1. trigonal ordered Cd0.5Hg0.5S0.5Te0.5 (P3m1), (11-20) face, 8.7 Å film: PBE calculated E_g 1.12 eV
2. orthorhombic ordered Sn0.5Si0.5O2 (Cmmm): rigid-ion Morse (force field) volume per atom 10.1 Å3/atom
3. rhombohedral NaCu4Sb2 (R-3m): PBE calculated E_g 0.00 eV
4. FeCo2, thin (0001)-oriented layer, about 12 Å thick ({111} on the underlying cubic axes): RPBE electronic density of states near the Fermi level (within about 0.2 eV) 1.240 states/eV per atom, DOS spin polarization near E_F -72.68 %, largest single-site spin moment (m_max) 2.521 Bohr magnetons
5. trigonal ordered Hf0.8Zr0.2Se1.8Te0.2 (P3m1), neutral point defect Va(Se) (site 5 of 9), 45-atom cell, from the pure elements: MACE-MPA-0 (machine-learned potential) (remark: doubtful: it includes the strain energy of another functional's geometry) formation enthalpy 2.35 eV
6. monoclinic BiSbTe3 (P2/m), 2D sheet, 1 layer: PBE0@PBE calculated E_g^dir 1.967 eV
7. Al3P2As (I-4m2): LDA lattice parameter a 3.891 Å, lattice parameter c 16.50 Å
8. tetragonal Si2CGe (P-4m2): revPBE+D3(BJ) electronic density of states near the Fermi level (within about 0.4 eV) 0.179 states/eV per atom
9. cubic ordered Al0.25Ga0.75Sb (P-43m): PET-OMat-S (machine-learned potential) G_H 30.07 GPa, Hill-averaged Young's modulus 74.42 GPa, mixing enthalpy with respect to F-43m GaSb and F-43m AlSb 1.219 meV per atom, Poisson's ratio (Hill) 0.237, Vickers hardness (empirical model) 4.541 GPa, isotropic aggregate V_P 4.183 km/s
10. blue gold (AuIn2): PET-OMat-S (machine-learned potential) heat of formation -0.26 eV per atom [experiment: formation enthalpy -18 kcal/mol, or -0.26 eV/atom (298.15 K)]
11. trigonal Sn3SSe2 (P-3m1), (10-10) face, 14.4 Å film: PBEsol electron affinity χ 4.28 eV
12. hexagonal GaN, (10-10) face, 8.3 Å film: PBE electron affinity χ 4.42 eV [experiment: electron affinity 4.06 eV ((10-10) face, scanning tunnelling spectroscopy in vacuum)]